Calculated properties

compound & symmetry & case & experiment & functional & calculated electronic band gap [eV] \\
\hline
Sr2CuTaO6 & I4/m & - & - & HSE06 hybrid DFT & 1.20 \\
Ca3CrN3 & Cmcm & - & - & HSE06 hybrid DFT & 1.64 \\
La2O3 & Pnma & - & La2O3 (hexagonal, P-3m1): band gap 5.8 eV & HSE06 hybrid DFT & 3.83 \\
NiSr2TlO5 & P4/mmm, tetragonal & - & - & r2SCAN meta-GGA & 0.00 \\
Pb3FeAs8O24 & P-31m & - & - & r2SCAN+U+rVV10 & 2.97 \\
cubic Laves phase Co2Ti & - & - & - & r2SCAN meta-GGA & 0.00 \\
cubic BaZrO3 & Pm-3m & - & band gap 5.1 eV (powder, UV-vis diffuse reflectance) & DD-r2SCANH with spin-orbit coupling & 5.60 \\
NiLi2O3 & C2/m, monoclinic & - & - & HSE06 hybrid DFT & 2.89 \\
LiCuS & Fddd & - & LiCuS (phase not stated): optical gap 2.0 eV (assuming indirect transition, sputtered film, optical transmission and reflection) & HSE06 hybrid DFT & 2.66 \\
CdHgO2 & Cm, monoclinic & - & - & r2SCAN meta-GGA & 0.85 \\
NbKI3Br3 & R3m, rhombohedral & - & - & r2SCAN+rVV10 & 0.74 \\
Ir3NiRe2 & P-62m, hexagonal & - & - & r2SCAN meta-GGA & 0.00 \\
Fe2Ba3O8 & C2/m, monoclinic & - & - & r2SCAN+U & 0.40 \\
CoK2H7 & P63mc, hexagonal & - & - & r2SCAN meta-GGA & 3.36 \\
NaCrTiO4 & P21/m & - & - & r2SCAN+U & 2.48 \\
RhBaPF & P4/nmm, tetragonal & - & - & DFT (PBE) & 0.00 \\
Ti3ZrBa4O12 & R3m, rhombohedral & - & - & r2SCANh & 3.93 \\
AuRbI2 & P4/mbm, tetragonal & - & - & HSE06 hybrid DFT & 3.96 \\
NaLa2C3O9F & P-6m2, hexagonal & - & - & DD-r2SCANH with spin-orbit coupling & 8.17 \\
IrZrGe & Pnma, orthorhombic & - & band gap 0 eV (a metal, no gap) & DFT (PBE) & 0.00 \\
CaH3N & P212121, orthorhombic & - & - & r2SCAN meta-GGA & 3.60 \\
SrN2O4 & Cm, monoclinic & - & - & HSE06 hybrid DFT & 3.83 \\
calcium peroxide (CaO2) & P63/mmc, hexagonal & - & - & HSE06 hybrid DFT & 4.12 \\
HfZnO3 & R3c, rhombohedral & - & - & HSE06 hybrid DFT & 5.34 \\
ScAgTl2I6 & Fm-3m, cubic & - & - & r2SCAN meta-GGA & 2.45 \\
LiAsO3 & R3c & no spin & - & r2SCAN meta-GGA & 2.34 \\
PCl3 & P-1 & - & - & DD-RSH-CAM & 6.80 \\
AgAlP2Se6 & C2 & - & AgAlP2Se6 (monoclinic): band gap 2.42 eV & r2SCAN+D4 & 1.50 \\
TiNiF6 & P-31c, trigonal & - & - & r2SCAN+U & 4.20 \\
LuAgK2Cl6 & Fm-3m, cubic & - & - & HSE06 hybrid DFT & 4.96 \\
AlNa3As2 & Ibam, orthorhombic & - & - & HSE06 hybrid DFT & 1.72 \\
LiZnMn2Te4 & I-4 & - & - & DFT (PBE) & 0.00 \\